Calculated properties

Formula, Symmetry, System, Theory, Remark, Calculated VBM–CBM gap [eV], experimental value
NaBiF2Br2, No. 99, +2% biaxial strain in the (001) plane, HSE06, -, 2.62, -
WMoO6, -, "ultrathin sheet, +0.5% uniaxial strain along a shortest lattice vector", HSE06, -, 2.42, -
LaAlO3, No. 74, "+3.6% biaxial strain in the (001) plane, other dimensions held", HSE06@PBE, -, 5.52, unstrained LaAlO3 (phase not stated): band gap 5.8 eV
α-PbO, No. 129, -, PBE+D3(BJ), -, 1.28, "band gap 1.9 eV (litharge (α, tetragonal))"
MgNb2O6, No. 113, "+2.25% uniaxial strain along [110], other dimensions held", HSE06@PBE, -, 4.39, "unstrained MgNb2O6 (Pbcn): optical gap 4.2 eV (single crystal, 15 K, optical absorption edge)"
SnSe, -, ultrathin sheet, HSEsol, -, 1.31, -
FeAsS, P21/c, +6.75% shear strain between [100] and [010], rSCAN, -, 0.84, unstrained FeAsS (P21/c): band gap 0.78 eV
Sc4InN5, No. 71, -1.5% biaxial strain in the (001) plane, WC, -, 0.41, -
Ba2BiNbO6, No. 38, -, HSE06@PBE, -, 1.60, "Ba2BiNbO6 (double perovskite, R-3): band gap 2.8 eV (film, 300 K, UV-vis-NIR absorption)"
Zr5SiN8, No. 216, -, PBE0@PBE, -, 2.55, -
Zr6CN5, No. 10, +3.6% uniaxial strain along [100], r2SCAN, -, 0.00, -
AlB2N3, No. 8, +2% uniaxial strain along [001], GW (G0W0@PBE), -, 4.27, -
Mg2Zn2SeTe3, No. 42, -, PBEsol, -, 1.45, -
Hf2MoNbO8, No. 38, -, PBE, -, 0.00, -
hexagonal WO3, P6/mmm, -, HSE06@PBE, -, 2.18, "WO3 (hexagonal, P6/mmm): optical gap 3.17 eV (nanostructure, hydrothermal nanosheet film grown with 20% ethanol, UV-Vis Tauc plot)"
ZnSn3O4, No. 25, at 4.5 GPa, PBEsol+D3, -, 0.00, -
Zn2Sn3O8, No. 186, -3% biaxial strain in the (0001) plane, HSE06@PBE, -, 3.48, -
rock-salt ZnO, -, +2% uniaxial strain along [110], GW (G0W0@PBE), -, 2.17, unstrained ZnO (P63mc): band gap 3.3 eV (298 K)
SnO, No. 31, -, LDA, doubtful: it relaxed to a cell whose proportions differ from the given one's by over 8%, 1.16, "SnO (P4/nmm): band gap 0.7 eV (indirect, approximate)"
RuO2, P42/mnm, -0.5% uniaxial strain along [001], PW91, -, 0.00, "unstrained RuO2 (P42/mnm): band gap 0 eV (a metal, no gap)"
RuSi, No. 194, started as wurtzite, PBEsol, -, 0.00, RuSi (P213): band gap 0.26 eV (electrical transport)
NaH4BO4, P21/c, at 0.5 GPa, PBE+D3, -, 5.19, -
tetragonal AgGaS2, -, started as Cc, PBEsol, -, 0.95, "band gap 2.7 eV (300 K, thermal gap)"
InGaAlP3, No. 156, -, HSE06, -, 1.64, -